First-principles data

Crystal & Symmetry & System & Theory & Computed band gap [eV] & lab value \\
\hline
Ag2B2TeS2Se & C2 & +1.2% biaxial strain in the (001) plane & RS-DDH & 1.90 & - \\
Ba$_{2}$SrAl$_{2}$As$_{4}$ & #12 & - & HSE06 & 0.82 & - \\
K$_{2}$YBiS$_{4}$ & #10 & +2.25% [100] uniaxial strain & GW (G₀W₀@r2SCAN) & 3.29 & - \\
GaAl$_{4}$BN$_{6}$ & #8 & - & HSE06 & 5.05 & - \\
Li5BiF8 & C2/m & - & HSE06 & 6.20 & - \\
silver telluride & #63 & - & HSEsol & 0.85 & Ag2Te (P21/c): band gap 0.06 eV \\
BeZnTe$_{2}$ & #31 & - & r2SCAN & 2.28 & - \\
TiSi3C4 & Pmm2 & -0.5% biaxial strain in the (001) plane & PBEsol & 1.20 & - \\
In$_{2}$Ga$_{2}$S$_{3}$Se & #156 & at p = 4.5 GPa & r2SCAN & 1.35 & - \\
Ba2In2O5 & Ima2 & +1.2% uniaxial strain along [100] & LDA & 0.83 & Ba2In2O5 (Ima2): optical gap 2.94 eV (at an unstated temperature, by diffuse reflectance spectroscopy, on a polycrystal) \\
TaSiBi & #129 & - & PBEsol & 0.00 & - \\
SnGeSi & P-3m1 & +3% biaxial strain in the (0001) plane & r2SCAN & 0.00 & - \\